Computed values

[GFN1-xTB (tight binding)] simple cubic germanium: bulk modulus B0 = 100 GPa [experiment: Ge (Fd-3m): bulk modulus = 75.8 GPa]
[DFT (PBE)] EuNi2GaSi (space group I4mm): atomic volume = 16.7 Å³/atom
[WC] Co2Ag (space group P4/mmm): DOS within ~0.2 eV of EF = 1.751 states/eV per atom, mean Fermi velocity ⟨vF⟩ = 2.251 10⁵ m/s, spin polarization around the Fermi energy = -81.39 %, maximum atom-resolved spin moment = 1.847 μ_B
[PBE+D3(BJ)] monoclinic Pt1 Sn1 Te4 (space group C2/m): mass density = 8.365 g/cm3, mean nearest-neighbour distance = 2.772 Å, a = 13.00 Å, lattice constant b = 4.146 Å, lattice constant c = 7.223 Å, lattice angle β of the conventional cell = 122.8 °
[MACE-MPA-0 (machine-learned potential)] cubic Bi1 Cl6 K3 (space group Fm3̄m): atomic volume = 36.6 Å³/atom
[GFN1-xTB (tight binding)] hexagonal C1 Ge3 (space group P6̄m2): G_VRH = 15.54 GPa, Hill Young's modulus EH = 43.64 GPa, second-order elastic constant C11 = 81.06 GPa, second-order elastic constant C12 = 72.62 GPa, second-order elastic constant C13 = 51.23 GPa, second-order elastic constant C33 = 197.0 GPa
[GFN1-xTB (tight binding)] rhombohedral Al1 Ga3 O6 (space group R3), uniaxial strain ∥ [0001]: +1.5%: elastic strain energy = 1.313 meV/atom, tension-positive uniaxial stress = 2.711 GPa
[DFT (PBE)] orthorhombic Cu1 F4 Ni1 (space group Cmmm) (remark: doubtful): total magnetic moment per atom = 0.38 μB/atom
[DFT (PBEsol)] Sc2AlP3 (space group P-6m2), at 10 GPa: DOS within ~0.2 eV of EF = 0.199 states/eV per atom
[DFT (PBE)] molybdenum diselenide, two-dimensional (2D) nanosheet, uniaxially strained in-plane by +2.4%, normal to a shortest lattice vector: direction-averaged hole mass mh (harmonic mean) = 0.627 m₀, elastic strain energy = 5.663 meV/atom, uniaxial stress as force per unit width (positive for tension) = 2.260 N/m
[DFT (PBEsol)] tetragonal Fe2 Ni5 Pt1 (space group P4/mmm), +1% axial strain along [001] at fixed cross-section: calculated VBM–CBM gap = 0.00 eV
[DFT (PBE)] platinum diselenide, two-dimensional (2D) nanosheet (remark: without LO-TO splitting): top zone-centre optical mode = 223 1/cm
[DFT (PBEsol)] tetragonal Ca2 Ni6 P5 (space group I4/mmm), under an applied pressure of 6 GPa: relative change in volume ΔV/V0 = -3.721 %
[DFT (PBE)] Ba2Ni2Al (space group Fdd2): total magnetic moment per atom = 0.00 μB/atom
[DFT (PBEsol)] orthorhombic As2 Ga3 P1 (space group Imm2), keeping the In₃PAs₂ lattice: softest optical mode frequency at q = 0 (negative if unstable) = 80.79 1/cm
[MACE-MPA-0+D3(BJ) (machine-learned potential)] cubic perovskite potassium niobate: ΔEf = -2.65 eV atom⁻¹ [experiment: KNbO3 (orthorhombic perovskite, Amm2): formation enthalpy = -1336 kJ/mol (powder, 298 K, oxide melt solution calorimetry with thermochemical cycle)]